Calculations on calcium lanthanum ruthenium phosphide (CaLaRu4P4) (Cmmm) with HSE06 hybrid DFT yield a bulk modulus K of 106 GPa.

Calculations on mercury indium selenide (P-42m) with r2SCAN+D3(BJ) yield a mean atomic volume of 28.7 Å3/atom. As measured, HgIn2Se4 (I-4) has a volume of 28.00 Å³/atom (diffraction).

With DFT (PBEsol), we obtain for Y2Rh3Zn intermetallic (R-3m) a density of states within about 0.2 eV of the Fermi energy of 0.582 states/eV per atom, a shear modulus (VRH average) of 50.24 GPa, an isotropic Young's modulus in the Voigt–Reuss–Hill (VRH) scheme of 135.2 GPa, a c11 of 230.7 GPa, a c12 of 92.56 GPa and a c13 of 105.0 GPa.

With PET-OMat-S (machine-learned potential), we obtain for cadmium mercury zinc telluride (Cd2HgZnTe4) (Cm) an E_form of -0.38 eV/atom.

Calculations on LiICl (P1) with HISS yield a mean atomic volume of 31.6 Å3/atom.

With WC, we obtain for InYSSe (R3m) (remark: doubtful: it includes the strain energy of another functional's geometry) an E_form of -1.36 eV/atom.

Calculations on kesterite ZnCu2GeTe4 (under uniaxial strain of +1% in the [100] direction) with DFT (PBEsol) yield a softest optical mode frequency at q = 0 (negative if unstable) of 53.07 cm-1.

With BLYP, we obtain for Mg6LaTi (P4/mmm) (remark: not the ground state) an E_form of 0.05 eV/atom.

Calculations on TiCrRu5Ir intermetallic (Amm2) with DFT (PBEsol) yield a softest optical mode frequency at q = 0 (negative if unstable) of 110.5 cm-1.

With DFT (PBEsol), we obtain for Ag2GeS3 (Cc) (+1% biaxial strain in the (010) plane) a softest optical mode frequency at q = 0 (negative if unstable) of 25.82 cm-1.

With DFT (PBEsol), we obtain for Tl2AlH5 (P4/mmm) a bulk modulus K of 27 GPa.

Calculations on AlInAsSb (Pmm2) (under uniaxial strain of +2.4% in the [010] direction, other dimensions fixed) with MACE-MPA-0 (machine-learned potential) (remark: without LO-TO splitting) yield a highest phonon wavenumber at q = 0 (without LO–TO splitting) of 303 cm-1.

With vdW-DF-C09, we obtain for MnCu2Al intermetallic (Fm-3m) (in the unit cell of MnNi2Al) a calculated E_gap of 0.00 eV. In experiments on unstrained MnCu2Al (Heusler, Fm-3m), the band gap is 0 eV (metallic, no gap).

Calculations on Y3Ga (P4/mmm) with PET-OMat-S (machine-learned potential) yield an E_form of -0.29 eV/atom.

Calculations on stannous telluride (Cmcm) with rVV10 (remark: doubtful: it relaxed to a cell whose proportions differ from the given one's by over 8%; without LO-TO splitting) yield a highest phonon wavenumber at q = 0 (without LO–TO splitting) of 175 cm-1.

Calculations on YIn2Ga2 intermetallic (I4/mmm) with N12 yield a mean atomic volume of 23.1 Å3/atom.